{"formula": "MnMoN2", "sg": "Pbcm", "xc": "HSE06", "calculated band gap E_g [eV]": 1.24}
{"formula": "HgCd4Te5", "sg": "I-4", "case": "temperature: 300, mass of: Hg, mass: 112.4", "xc": "Boltzmann equation in r²SCAN+rVV10, with Hg's mass set to 112.4", "average lattice thermal conductivity at room temperature (BTE, r2SCAN) with the atomic mass of one element changed [W/(m·K)]": 2.09, "phonon thermal conductivity κ_ph in the highest-κ direction at room temperature, from the Boltzmann equation with r2SCAN and a modified mass for one element [W/(m·K)]": 2.17, "smallest principal component of the lattice thermal conductivity tensor at room temperature from the Boltzmann transport equation with r²SCAN and a modified mass for one element [W/(m·K)]": 1.94, "κ_L,max/κ_L,min at room temperature (r²SCAN, BTE, mass of one element modified)": 1.12, "direction-averaged κ_L at room temperature without isotope scattering (r2SCAN phonon BTE, modified atomic mass for one element) [W/(m·K)]": 2.10, "average phonon linewidth-to-frequency ratio at room temperature from the r2SCAN Boltzmann transport equation with the mass of one element modified [%]": 4.01}
{"formula": "hcp scandium", "sg": "P63/mmc", "xc": "r²SCAN+rVV10", "K_0 [GPa]": 58, "experimental value": "bulk modulus = 54.6 GPa (hcp)"}
{"formula": "(101) orthorhombic lead pyroantimonate surface", "sg": "Ima2", "xc": "r²SCAN", "remark": "may be polar", "surface energy σ [J m⁻²]": 1.09}
{"formula": "Mg2MnWO6", "sg": "R3", "xc": "Boltzmann equation in r²SCAN+U", "remark": "without scattering by spins", "lattice thermal conductivity anisotropy κ_max/κ_min at room temperature (r2SCAN+U, BTE)": 1.03, "lowest directional κ_L at room temperature (r2SCAN+U, phonon BTE) [W/(m·K)]": 5.90, "average lattice thermal conductivity at room temperature (r2SCAN+U) [W/(m·K)]": 6.03}
{"formula": "ZnIn2SnP4", "sg": "I-42m", "xc": "r²SCAN+rVV10", "remark": "without LO-TO splitting", "highest Γ-point phonon frequency [1/cm]": 359}
{"formula": "(100) alpha-diarsenic tritelluride surface", "sg": "C2/m", "xc": "r²SCAN+D4", "surface energy σ [J m⁻²]": 0.18}
{"formula": "Bi2 S2 Se1", "sg": "R-3m", "xc": "Boltzmann equation in r²SCAN+rVV10", "r2SCAN BTE coherent share of κ_lat at room temperature [%]": 6.00, "max-to-min anisotropy ratio of the phonon thermal conductivity at room temperature from r²SCAN BTE calculations": 3.38, "smallest eigenvalue of the κ_L tensor at room temperature (r2SCAN-BTE) [W/(m·K)]": 0.92, "mean ratio of phonon line width to phonon frequency at room temperature (DFT-BTE, r2SCAN) [%]": 3.50, "r2SCAN BTE lattice thermal conductivity at room temperature, averaged over x, y and z [W/(m·K)]": 2.38, "experimental value": "Bi2 S2 Se1 (Pnma): thermal conductivity = 0.87 W/(m K) (polycrystal, 99% dense, 295 K, less the electrons' part, laser flash)"}
{"formula": "Ge1 Ni3 S1", "sg": "Pmc21", "xc": "PBEsol", "net spin moment [μB per atom]": 0.00}
{"formula": "Cu2HgGeTeS3", "sg": "Cm", "case": "(001) surface", "xc": "r²SCAN", "surface energy σ [J m⁻²]": 0.31}
{"formula": "(101) B1 Cl1 F4 Pb1 surface", "sg": "Pmn21", "xc": "r²SCAN+rVV10", "surface energy σ [J m⁻²]": 0.39}
{"formula": "bismuth scandium oxide", "sg": "R3c", "xc": "r²SCAN+rVV10", "volumetric mass density [g/cm3]": 7.40, "decomposition energy (negative if stable) [meV per atom]": 21, "cohesive energy of the solid [eV atom⁻¹]": 5.67}